Calculated properties

Crystal & Symmetry & Functional & Remark & Result & experimental value \\
\hline
(013) orthorhombic TiCuSi surface & Pnma, No. 62 & DFT-r2SCAN & - & E_surf 2.07 J m-2 & - \\
orthorhombic Sc3Se5 & Cmcm, No. 63 & r2SCAN+rVV10 & - & formation energy -1.68 eV per atom & - \\
monoclinic InSe & - & DFT-HSE06 & - & calculated band gap 1.58 eV & InSe (R3m): band gap 1.35 eV (at an unstated temperature, from exciton peaks in transmission) \\
trigonal NaLiMgTe2 & P3m1, No. 156 & r2SCAN+rVV10 & - & net spin moment 0.00 μB per atom & - \\
triclinic Fe3TaSe5 & P-1, No. 2 & r2SCAN+rVV10 & - & volume per atom 21.4 A^3/atom & - \\
Ti2O3 & Cmcm & r2SCAN+U & - & net spin moment 0.00 μB per atom & - \\
monoclinic NiTi2N3 & C2/m, No. 12 & DFT-r2SCAN & - & net spin moment 0.00 μB per atom & - \\
orthorhombic Ba2PtSn & Cmcm, No. 63 & DFT-r2SCAN & - & net spin moment 0.00 μB per atom & - \\
TaMoO5 & C2/c & r2SCAN+U & - & shear modulus μ 92 GPa; elastic modulus (E) 240 GPa & - \\
Hf2Mn4Zn3C3 & Cmcm & DFT-PBEsol & - & K_0 191 GPa & - \\
rhombohedral MgCN2 & R-3m, No. 166 & r2SCANh & - & volume per atom 10.8 A^3/atom & - \\
monoclinic Ba3FeWN5 & C2/m, No. 12 & DFT-r2SCAN & - & net spin moment 0.00 μB per atom & - \\
monoclinic BeZrSiO5 & P2_1/c, No. 14 & DFT-r2SCAN & - & formation energy -3.19 eV per atom & - \\
rutile MoO2 & P42/mnm & r2SCAN+U & - & volume per atom 11.6 A^3/atom & volume 11.02 Å³/atom (diffraction) \\
Ta3Be12C10 & Pmm2 & DFT-r2SCAN & - & formation energy -0.21 eV per atom & - \\
NaBa3Sr6Gd3PtTe12 & P1 & DFT-r2SCAN & the magnetic order is undecided & maximum magnetic moment on an individual atom 7.15 μB; μ_0M 0.28 T; energy of the lowest non-ferromagnetic order relative to the ferromagnetic state 0.0 meV per magnetic atom & - \\